[PET-OMAD-S+D3(BJ) (machine-learned potential)] HfZr2GeO8 (P-4m2), at 12 GPa: atomic volume = 10.0 Å³/atom
[PET-MAD-S 1.6 (machine-learned potential)] rhombohedral LaAlO3, -1% (0001) biaxial strain: atomic volume = 10.6 Å³/atom [measured: unstrained LaAlO3 (R-3c): volume 11.05 Å³/atom (diffraction)]